* Bi4O7 (P-1): r²SCAN bulk modulus B 79 GPa [experimental value: bulk modulus 101 GPa (synchrotron powder XRD in a diamond anvil cell)]
* NiV2O6 (P21/c), (11-1) surface: r²SCAN+U IP 7.70 eV
* MgAg2Sn(111) surface (Fm-3m): r²SCAN (remark: perhaps lowered by a distortion) E_surf 0.53 J m⁻²
* KTiPSe5 (C2/m): AMSET without the carriers' screening of phonons (r²SCAN's bands fitted to HSE06's, with spin-orbit coupling) μp at 600 K from AMSET 1 cm²/(V s), AMSET power factor S²σ at optimal hole doping at 600 K 2.9 μW/(cm K²), AMSET-predicted Seebeck coefficient α at nh = 10¹⁹ cm⁻³ and T = 600 K 515 μV K⁻¹, maximum p-type thermoelectric figure of merit at 600 K (assumed κL) 0.16, AMSET hole mobility along the second-best axis at 600 K 1 cm²/(V s), intrinsic hole–polar-phonon scattering rate at 600 K 495.9 per ps
* Sm3(BO3)S3 (P-1): Boltzmann equation in r²SCAN relative coherence contribution to the lattice thermal conductivity at 300 K (BTE, r2SCAN) 8.14 %, max-to-min anisotropy ratio of the phonon thermal conductivity at 300 K from r²SCAN BTE calculations 1.42, lattice thermal conductivity along the least conductive direction at 300 K (BTE, r2SCAN) 2.65 W m⁻¹ K⁻¹, average phonon linewidth-to-frequency ratio at 300 K from the Boltzmann transport equation with r2SCAN 2.15 %, average lattice thermal conductivity at 300 K (r2SCAN) 3.21 W m⁻¹ K⁻¹
* HgCd4Te5 (R3m): r²SCAN bulk modulus B 40 GPa
* AgGa3As2Se2 (P-4m2): r²SCAN+rVV10 a-axis lattice thermal conductivity at 300 K (r2SCAN, phonon BTE) 2.81 W m⁻¹ K⁻¹, κph(300 K) parallel to b from the Peierls–Boltzmann equation at the r²SCAN level 2.81 W m⁻¹ K⁻¹, lattice thermal conductivity κL in the c direction at 300 K from the phonon BTE with the r2SCAN functional 0.80 W m⁻¹ K⁻¹, r2SCAN BTE mean free path Λ50 at 50% thermal conductivity accumulation at 300 K 10.8 nm, isotopically pure average lattice thermal conductivity at 300 K (r2SCAN, BTE) 2.16 W m⁻¹ K⁻¹, four-phonon contribution to the total scattering rate of heat-carrying phonons at 300 K (BTE, r2SCAN) 24.4 %
* η′-Cu6Sn5: r²SCAN volume per atom 17.7 Å3/atom [experimental value: volume 17.78 Å³/atom (diffraction)]